Calculated properties

* Sn (space group Pm-3m): AM05 G_Hill 12.83 GPa, modulus of elasticity (Hill average) 35.64 GPa, elastic stiffness constant C11 126.1 GPa, elastic stiffness constant C12 17.13 GPa, elastic stiffness constant C44 1.73 GPa, VRH Poisson's ratio 0.389; vs expt.: Sn (beta (white tin), I41/amd): Poisson's ratio = 0.33; Sn (tetragonal, I41/amd): shear modulus = 20.4 GPa (polycrystal); Sn (β (tetragonal), I41/amd): Young's modulus = 44 GPa
* SiGe (space group R3m), +1% biaxial strain in the (0001) plane, other dimensions held: DFT-r2SCAN (remark: without LO-TO splitting) highest optical phonon frequency at Γ 456 cm^-1; vs expt.: Si0.5Ge0.5 (diamond-type random alloy, Fd-3m): highest zone-centre phonon = 490 cm⁻¹ (film, 300 K, Raman scattering)
* BiSbSe₃, sheet: DFT-PBEsol ionisation energy 5.62 eV
* Zr₂CO (space group R3̄m): MACE-MPA-0 (machine-learned potential) elastic stiffness constant C44 98.48 GPa, VRH Poisson's ratio 0.303, longitudinal wave speed cL in a polycrystal 7.227 km/s, transverse sound velocity vt of the polycrystalline aggregate 3.839 km/s, Debye characteristic temperature from elastic data 547.3 K
* Sr₅Si₃ (space group I4/mcm), biaxially strained by +1.5% in the (001) plane: DFT-PBEsol calculated bandgap energy 0.00 eV
* CdZn3S4 (space group Pm): Stillinger-Weber (force field) atomic volume 21.0 Å^3/atom
* PtAuIn2Ge2 (space group R-3m): RPBE electronic density of states near the Fermi level (within about 0.2 eV) 0.396 states/eV per atom
* Sr₂GeTe₃ (space group P3̄m1): DFT-PBE enthalpy of formation -1.23 eV atom⁻¹
* KAg₂PS₄ (space group I4̄2m): MACE-MPA-0 (machine-learned potential) elastic stiffness constant C44 12.61 GPa, VRH Poisson's ratio 0.343, longitudinal wave speed cL in a polycrystal 3.654 km/s, transverse sound velocity vt of the polycrystalline aggregate 1.786 km/s, Debye characteristic temperature from elastic data 208.8 K
* YAg₂P₂ (space group I4/mmm), at the lattice parameters of YNi₂P₂: vdW-DF electronic density of states near the Fermi level (within about 0.2 eV) 0.358 states/eV per atom
* YIn₅N₆ (space group P2/m): PET-OMAD-S (machine-learned potential) G_Hill 91.49 GPa, modulus of elasticity (Hill average) 230.7 GPa, VRH Poisson's ratio 0.261, longitudinal wave speed cL in a polycrystal 5.931 km/s, transverse sound velocity vt of the polycrystalline aggregate 3.375 km/s, Debye characteristic temperature from elastic data 476.6 K
* ordered Ba₀.₅Ca₀.₅HfO₃ (space group I4mm): DFT-r2SCAN (remark: doubtful) hole eff. mass (directional harmonic avg.) 1.497 m0
* LaYLu₂O₆ (space group R32), pressure: 8 GPa: DFT-PBE hole eff. mass (directional harmonic avg.) 0.921 m0
* HfSi₂O₆ (space group C222), pressure: 4 GPa: GLLB-SC calculated min. direct gap 9.346 eV
* ordered Cd₀.₅Mg₀.₅BrI (space group Pmm2): PBE+D3(BJ) distance from Cd to its farthest first-shell neighbor 2.790 angstrom
* Al2Ru (space group P-3m1), on the lattice of Al2Cu: DFT-PBEsol electronic density of states near the Fermi level (within about 0.2 eV) 0.579 states/eV per atom